Simulation summary

InBiS2 [P21/m], (100) surface, 12.5 Å film
functional: HSE06
remark: doubtful: it includes the strain energy of another functional's geometry
surface formation energy: 0.20 J/m2

Y4SiAs2Se [I-4m2, #119], (100) surface, 11.5-Å-thick slab
functional: PBEsol
surface formation energy: 0.78 J/m2

MgY3Ag4 [P4/mmm, #123], neutral Ag vacancy defect, 32-atom supercell, referenced to the pure elements
functional: PET-OMat-S (machine-learned potential)
formation enthalpy: 1.16 eV

Mg4IrCu2 [R-3m, #166]
functional: HSE06
remark: doubtful: it includes the strain energy of another functional's geometry
formation enthalpy: -0.18 eV/atom

ScAlN2 [P4/nmm, #129], (110) surface, 10.8-Å-thick slab
functional: PBEsol
EA: 3.01 eV

Sr2Cu3O5 [Cmmm, #65], N-on-O substitution (site 2 of 3), sublattice concentration 1/20
functional: PBEsol
substitution energy E_sub: 3.54 eV

orthorhombic GdAlO3, Ni-on-Al substitution, sublattice concentration 1/8
functional: HSE06
remark: doubtful
calculated max. energy gap near E_F: 2.534 eV
experiment: undoped GdAlO3 (Pnma): optical gap = 7.08 eV (host exciton energy)

MAX-phase Ti2GaC, Mo-on-Ti substitution, sublattice concentration 1/16
functional: r²SCAN-L
remark: doubtful: it includes the strain energy of another functional's geometry
substitution energy E_sub: 0.80 eV

Ti2CuPtAl4 [P4/mmm, #123]
functional: r2SCAN
a: 2.873 Å
lattice parameter c: 7.206 Å
crystallographic density D_x: 6.455 g/cm3
mean nearest-neighbor separation: 2.664 Å
mean separation ⟨d⟩ between copper and its 12 closest neighbors: 2.697 Å
mean separation ⟨d⟩ between platinum and its 12 closest neighbors: 2.697 Å

Mo5Pt4 [I4/mmm, #139], (110) surface, 17.7-Å-thick slab
functional: r2SCAN
WF: 4.51 eV

Bi2InS4I [C2/m, #12], (010) surface, 9.8-Å-thick slab
functional: HISS+SOC
ionization potential (IP): 6.18 eV

TiB [Cmcm, #63]
functional: r2SCAN
density of electronic states g(E) within roughly 0.2 eV on either side of the Fermi level: 0.474 states/eV per atom
average Fermi velocity: 4.186 10⁵ m/s

Rb2PdF2Cl2 [Pmm2, #25]
functional: HSE06
calculated energy gap between occupied and unoccupied states: 3.497 eV

Ga4SeSTe4 [Cm]
functional: PBEsol
formation enthalpy: -0.37 eV/atom

Ti2Pd2In, (100) film, about 11 Å thick (on the ordered crystal's own axes)
functional: vdW-DF-cx
remark: doubtful: the cells may be in different spin or electronic states, so their differences needn't come from the stated change
density of electronic states g(E) within roughly 0.2 eV on either side of the Fermi level: 1.200 states/eV per atom

Cu2AgAuGa4O8 [C2/m, #12]
functional: PBE0+SOC
mean atomic volume: 11.5 A^3/atom